DFT results

We ran HSE06@PBE on the (10-10) facet of cinnabar HgTe (space group P3121) (10.9 Å thin film) and found that its theoretical smallest valence-to-conduction band gap at the same k-point is 1.473 eV. In experiments on bulk HgTe (F-43m), the band gap is 0.0 eV (300 K). We ran PBE+D3 on an isolated sheet of Sb2Te3 (space group Pnma) (thickness of 2 layers) and found that its theoretical smallest valence-to-conduction band gap at the same k-point is 0.650 eV. When the (110) surface of CaCrO4 (space group I41/amd) (5.2 Å film) is calculated with B3LYP (remark: doubtful), the theoretical smallest valence-to-conduction band gap at the same k-point is 4.292 eV. We ran DFT (PBEsol) on the (100) facet of Si3C2Ge (space group Imm2) (6.4 Å thin film) and found that its theoretical smallest valence-to-conduction band gap at the same k-point is 0.556 eV. When the (11-20) facet of 4H-ZnS (7.6 Å thin film) is calculated with PBE0, the theoretical smallest valence-to-conduction band gap at the same k-point is 4.589 eV. Experimentally, bulk ZnS (4H, P63mc) has a band gap of 3.85 eV. When an isolated sheet of BiSbTe3 (space group R3m) (thickness of 3 layers) is calculated with hybrid DFT (HSE06), the theoretical smallest valence-to-conduction band gap at the same k-point is 0.565 eV. We ran DFT (r2SCAN) on the (110) facet of beta-SiC (9.2 Å film with H-terminated surfaces) and found that its theoretical smallest valence-to-conduction band gap at the same k-point is 2.414 eV. When bulk SiC (3C, F-43m) is measured, the smallest direct gap is 6.0 eV (298 K). We ran HSE06@PBE on AlIn2N3 (space group Imm2) and found that its theoretical smallest valence-to-conduction band gap at the same k-point is 1.576 eV. We ran HSE06@PBE on the (11-20) facet of CuPt-ordered AlGaAs2 (space group R3m) (12.1 Å thin film) and found that its theoretical smallest valence-to-conduction band gap at the same k-point is 1.918 eV. When the (11-20) facet of Ga3As2Sb (space group P3m1) (8.3 Å thin film) is calculated with RPBE, the theoretical smallest valence-to-conduction band gap at the same k-point is 0.977 eV. We ran hybrid DFT (HSE06) on an isolated sheet of GeSb2Te4 (space group R3m) (layer number N = 1) and found that its theoretical smallest valence-to-conduction band gap at the same k-point is 0.716 eV. We ran HSE06+D3(BJ)-ATM on the (010) facet of Zn3Mg2Te5 (space group R3m) (4.4 Å thin film) and found that its theoretical smallest valence-to-conduction band gap at the same k-point is 3.459 eV. We ran DFT (LDA) on an isolated sheet of BiSbSTe2 (space group R3m) (thickness of 3 layers) (remark: doubtful: the gap is so narrow that the bands may be crossed or inverted) and found that its theoretical smallest valence-to-conduction band gap at the same k-point is 0.036 eV. We ran DFT (r2SCAN) on the (100) facet of ThHfSi2O8 (space group I-4m2) (6.9 Å thin film) and found that its theoretical smallest valence-to-conduction band gap at the same k-point is 4.751 eV. When the (11-20) facet of CdGeN2 (space group R3m) (8.4 Å thin film) is calculated with DFT (PBE), the theoretical smallest valence-to-conduction band gap at the same k-point is 0.323 eV. We ran SCAN on the (001) facet of MgO (space group Fm-3m) (6.4 Å thin film) and found that its theoretical smallest valence-to-conduction band gap at the same k-point is 4.127 eV. Measurements on bulk MgO (magnesia, Fm-3m) find a band gap of 7.8 eV. When the (010) facet of WHfN2O2 (space group Pc) (15.1 Å thin film) is calculated with HSE06@PBE, the theoretical smallest valence-to-conduction band gap at the same k-point is 2.921 eV. When SnGeBi4Te8 (space group Cm) is calculated with PBEsol+D3(BJ), the theoretical smallest valence-to-conduction band gap at the same k-point is 0.219 eV. We ran PBE+D4 on the (11-20) facet of Al4GaP5 (space group R3m) (5.8 Å thin film) and found that its theoretical smallest valence-to-conduction band gap at the same k-point is 0.479 eV. When the (10-10) facet of cadmoselite (CdSe) (7.5 Å thin film) is calculated with HSE06@PBE, the theoretical smallest valence-to-conduction band gap at the same k-point is 2.104 eV. When bulk CdSe (α, P63mc) is measured, the band gap is 1.74 eV (298 K). We ran DFT (PBEsol) on the (010) facet of SnPbS2 (space group Amm2) (4.1 Å thin film) (remark: doubtful) and found that its theoretical smallest valence-to-conduction band gap at the same k-point is 1.296 eV. When the (11-20) facet of SnPbSTe (space group R3m) (4.4 Å thin film) is calculated with PBE0@PBE, the theoretical smallest valence-to-conduction band gap at the same k-point is 2.575 eV. When the (11-20) facet of AlTlPAs (space group P3m1) (10.3 Å thin film) is calculated with hybrid DFT (HSE06), the theoretical smallest valence-to-conduction band gap at the same k-point is 1.262 eV. When the (001) surface of PbF2 (space group P212121) (16.1 Å film) is calculated with HSEsol, the theoretical smallest valence-to-conduction band gap at the same k-point is 5.486 eV. When bulk PbF2 (cubic, Fm-3m) is measured, the band gap is 5.0 eV. We ran HSEsol on the (11-20) facet of Hg2SeTe (space group P3m1) (8.8 Å thin film) and found that its theoretical smallest valence-to-conduction band gap at the same k-point is 1.448 eV. When a sheet of In2SeS (space group P3m1) (1 layer) is calculated with PBE+D3(BJ), the theoretical smallest valence-to-conduction band gap at the same k-point is 1.855 eV. When the (11-20) facet of wurtzite CdS (10.5 Å thin film) is calculated with HSE06@PBE, the theoretical smallest valence-to-conduction band gap at the same k-point is 2.549 eV. Measurements on bulk CdS (P63mc) find a band gap of 2.42 eV. When a sheet of GeTiO3 (space group R-3) (1 layer) is calculated with DFT (PBEsol), the theoretical smallest valence-to-conduction band gap at the same k-point is 2.117 eV. We ran HSE06@PBE on an isolated sheet of Sb2S3 (space group P-3m1) (layer number N = 1) and found that its theoretical smallest valence-to-conduction band gap at the same k-point is 1.411 eV. Experimentally, bulk Sb2S3 (Pnma) has a smallest direct gap of 1.72 eV (single crystal, optical absorption). We ran hybrid DFT (HSE06) on Zr3HfO8 (space group Immm) and found that its theoretical smallest valence-to-conduction band gap at the same k-point is 5.239 eV. We ran GLLB-SC on CdI2-type HfSe2 and found that its theoretical smallest valence-to-conduction band gap at the same k-point is 2.018 eV. When HfSe2 (P-3m1) is measured, the smallest direct gap is 2.02 eV (1T, reflectivity). We ran HSE06@PBE on Ga3InSe2S2 (space group Pm) and found that its theoretical smallest valence-to-conduction band gap at the same k-point is 1.708 eV.